DFT results

formula; space group; system; method; remark; result; experimental value
intermetallic MnAuCuAl; F-43m, No. 216; -; PBEsol; -; magnetization M 0.91 μB per atom; -
intermetallic Y2Hf3Zn2; R3m, No. 160; Zn-site Cd (CdZn) (next to 4 Hf, 4 Y and 3 Zn), 1-in-8 replacement; r2SCAN; -; density of electronic states g(E) within roughly 0.4 eV on either side of the Fermi level 0.659 states/eV per atom; -
ordered SrMg0.5Zn0.5; R3m, No. 160; Mg-site Sn (SnMg), 1-in-7 replacement; PBEsol; -; density of electronic states g(E) within roughly 0.4 eV on either side of the Fermi level 0.910 states/eV per atom; -
BaCoO3 (barium cobalt oxide); Cmcm, No. 63; (010) surface, slab thickness = 9.6 Å; HISS; -; magnetization M 0.60 μB per atom; -
LaYO3 (lanthanum yttrium oxide); R-3, No. 148; (0001) surface, slab thickness = 10.2 Å; SG4; doubtful: it includes the strain energy of another functional's geometry; surface energy 0.94 J/m2; -
NiRh2S4 (nickel rhodium sulfide); Fd-3m, No. 227; -; PBEsol; -; density of electronic states g(E) within roughly 0.4 eV on either side of the Fermi level 0.586 states/eV per atom; -
Sr2CrN3 (strontium chromium nitride); P-1, No. 2; (001) surface, slab thickness = 6.0 Å; PBEsol; -; surface energy 0.91 J/m2; -
Y2CuSe; R-3m; neutral Cu vacancy, 28-atom cell; HSE06; -; density of electronic states g(E) within roughly 0.4 eV on either side of the Fermi level 0.602 states/eV per atom; -
ordered Y2CoNi3Si0.5Ge3.5; I-42m, No. 121; -; PET-OMat-S (machine-learned potential); -; average volume per atom 15.8 Å3/atom; -
intermetallic ScPt2Zn; I4/mmm, No. 139; neutral antisite Zn on the Sc sublattice (ZnSc), 32-atom cell, chemical potentials of the pure elements; HSE06; doubtful: it includes the strain energy of another functional's geometry; formation energy 1.76 eV; -
NiTeS; P3m1, No. 156; -; HSE06+D3(BJ); -; "density of electronic states g(E) within roughly 0.2 eV on either side of the Fermi level 0.310 states/eV per atom; ⟨vF⟩ 5.986 10⁵ m/s"; -
orthorhombic Cu2GeSe3; -; (010) surface, slab thickness = 11.7 Å; r2SCAN; -; "average nearest-neighbor distance ⟨dNN⟩ 2.348 Å; film thickness (nucleus to nucleus) 9.974 Å; shortest nearest-neighbor distance 2.322 Å"; -
SrZn4O5 (strontium zinc oxide); C2/m, No. 12; -; r2SCAN; -; conduction-band effective mass 0.25 m_e; -
ordered Ga0.2Al0.8As0.2Sb0.8; R3m, No. 160; (11-20) surface, slab thickness = 8.6 Å; vdW-DF-cx; doubtful: it includes the strain energy of another functional's geometry; surface energy 0.68 J/m2; -
LaIr2B2C; I4/mmm, No. 139; (100) surface, slab thickness = 3.8 Å; v2-sregTM; -; calculated band gap Eg 0.00 eV; -
intermetallic Ca2AgIn; Fm-3m, No. 225; Ag-site Au (AuAg), 1-in-8 replacement; vdW-DF-cx; doubtful: it includes the strain energy of another functional's geometry; ΔE_sub -0.84 eV; -
KH3Cu2P2O8F2; C2/m, No. 12; neutral O vacancy (VO) (site 3 of 3), 36-atom simulation cell; DD-RSH-CAM; doubtful; calculated largest energy gap near the Fermi level 6.924 eV; -
intermetallic IrRhAl4; -; (010) film, about 7 Å thick, orientation given in the ordered crystal's axes, with platinum in place of the outermost aluminum; HISS; -; work function φ 5.26 eV; -
La3Ru2; R-3c; Sr substituting for La, 1 in 18; r2SCAN; -; density of electronic states g(E) within roughly 0.4 eV on either side of the Fermi level 0.597 states/eV per atom; -
ordered Hg0.2Zn0.8S0.2Te0.8; R3m, No. 160; (11-20) surface, slab thickness = 6.4 Å; HISS+SOC; doubtful: it includes the strain energy of another functional's geometry; surface energy 0.24 J/m2; -
MgZn4O5; Immm; (010) surface, 6.4 Å film; HSE06; -; EA 3.03 eV; Zn0.8Mg0.2O (P63mc): electron affinity 3.7 eV (film, UPS and UV-vis Tauc gap)
intermetallic RbNa2Bi; Fm-3m, No. 225; (110) surface, slab thickness = 16.9 Å; HSE06; -; calculated band gap Eg 0.32 eV; -
Pb5SnS4Se2; P-3m1, No. 164; -; HSE06; doubtful: it includes the strain energy of another functional's geometry; enthalpy of formation -0.53 eV per atom; -
Sr2CaNbO6; P21/c; neutral O vacancy (site 1 of 3), 40-atom cell; r2SCAN+rVV10; -; density of electronic states g(E) within roughly 0.4 eV on either side of the Fermi level 0.731 states/eV per atom; -